DFT results

compound	symmetry	measured	theory	remark	result
ordered MgTe$_{0.8}$S$_{0.2}$	I$\bar{4}$m2, tetragonal	-	HSE06	-	theoretical minimum direct band gap 3.06 eV
manganese(IV) oxide (MnO$_2$)	Fd$\bar{3}$m, cubic	MnO2 (pyrolusite, P42/mnm): band gap 0.25 eV	r2SCAN+U	-	theoretical minimum direct band gap 2.39 eV
Bi$_3$TbSe$_6$	P2$_1$/m, monoclinic	-	HSE06	4f levels left out	theoretical minimum direct band gap 1.52 eV
In$_5$LiO$_8$	F$\bar{4}$3m, cubic	-	r2SCAN+rVV10	-	theoretical minimum direct band gap 1.54 eV
potassium metathiosilicate (K$_2$SiS$_3$)	C2/m, monoclinic	-	HSE06	-	theoretical minimum direct band gap 3.90 eV; crystallographic density D$_x$ 2.00 g/cc; E$_{compound}$ − E$_{competing}$ phases -31 meV per atom
Sr$_7$Ag$_8$BeAs$_8$O$_{32}$	P1, triclinic	-	HSE06	-	theoretical minimum direct band gap 3.24 eV; crystallographic density D$_x$ 5.09 g/cc; E$_{compound}$ − E$_{competing}$ phases 26 meV per atom
Ba4VN4	P-1	-	HSE06	-	theoretical minimum direct band gap 0.47 eV; theoretical E$_{gap}$ with SO coupling 0.37 eV
Na2ZrGe2O7	P-1	-	HSE06	-	theoretical minimum direct band gap 5.68 eV
orthorhombic BeSiN2	Pna21	-	HSE06	-	theoretical minimum direct band gap 6.67 eV
SnCdCu$_2$Se$_3$S	Cm, monoclinic	-	HSE06	-	theoretical minimum direct band gap 0.76 eV; theoretical E$_{gap}$ with SO coupling 0.70 eV
delta′-strontium metasilicate	-	-	HSE06	-	theoretical minimum direct band gap 6.53 eV
half-Heusler NiScSb	F$\bar{4}$3m, cubic	band gap 0.38 eV (Arrhenius fit of resistivity)	HSE06	-	theoretical minimum direct band gap 1.57 eV; theoretical E$_{gap}$ with SO coupling 0.36 eV
Zn$_2$GeTe$_4$	I$\bar{4}$, tetragonal	-	HSE06	-	theoretical minimum direct band gap 1.17 eV; theoretical E$_{gap}$ with SO coupling 0.68 eV
ZrGeTe$_4$	Cmc2$_1$, orthorhombic	-	HSE06	-	theoretical minimum direct band gap 0.77 eV
silicon monoselenide (SiSe)	Pnma, orthorhombic	-	HSE06+D3	-	theoretical minimum direct band gap 0.75 eV; theoretical E$_{gap}$ with SO coupling 0.71 eV; crystallographic density D$_x$ 4.15 g/cc; E$_{compound}$ − E$_{competing}$ phases 314 meV per atom
Sc$_2$Sr$_3$O$_6$	I4/mmm, tetragonal	-	HSE06	-	theoretical minimum direct band gap 4.06 eV